Calculated properties

At the LDA level, U2PN2 [P-3m1] shows a density of states within about 0.4 eV of the Fermi level of 1.840 states/eV per atom, a spin polarisation near the Fermi level of 20.86 % and a largest spin moment on one atom of 0.427 μB. In the lab, it shows an ordered moment of 1.7 μB (for U, 4 K, neutron diffraction).
According to LDA, Au substituting for Sn in Cu3Sn [P63/mmc] (16.7% Au) has a density of states within about 0.4 eV of the Fermi level of 0.292 states/eV per atom.
According to r2SCAN+rVV10, Ni2La3N3SbP [Cmcm] has a density of states within about 0.4 eV of the Fermi level of 0.315 states/eV per atom.
According to GAM, a neutral Zn-on-Pt antisite (3-fold site) in Zn4Pt4Sr3 [Immm] (periodic cell with 33 atoms) has a density of states within about 0.4 eV of the Fermi level of 0.382 states/eV per atom.